crystal	space group	system	theory	result	observed
Pd2AuTe6	P-31m	-	r²SCAN	lattice constant a 7.131 Å; lattice constant c 5.186 Å; density 8.546 g/cm³; mean distance to the nearest neighbour 2.741 Å; shortest distance from Au to its first shell of neighbours 2.833 Å; longest distance from Au to its first shell of neighbours 2.833 Å	-
bismite (bismuth trioxide)	-	+4.5% biaxial strain in the (001) plane	r²SCAN	lattice constant a 6.146 Å; lattice constant b 8.549 Å; lattice constant c 7.442 Å; density 8.694 g/cm³; mean distance to the nearest neighbour 2.152 Å; shortest distance from Bi to its first shell of neighbours 2.121 Å	Bi2O3 (monoclinic alpha, P21/c): a = 5.849, b = 8.166, c = 7.51 Å (P21/c setting, on the paper's own axes); unstrained Bi2O3 (α (bismite), P21/c): density = 9.37 g/cm³ (calculated from unit cell, X-ray density)
As2CeCoNi	P4/nmm	-1.2% uniaxial strain along [110]	r²SCAN	lattice constant a 4.156 Å; lattice constant c 9.202 Å; density 8.519 g/cm³; mean distance to the nearest neighbour 2.497 Å; shortest distance from Ce to its first shell of neighbours 3.091 Å; longest distance from Ce to its first shell of neighbours 3.519 Å	-
IrCo2NiGa4	R-3m	-	r²SCAN	lattice constant a 4.133 Å; lattice constant c 20.27 Å; density 10.76 g/cm³; mean distance to the nearest neighbour 2.476 Å	-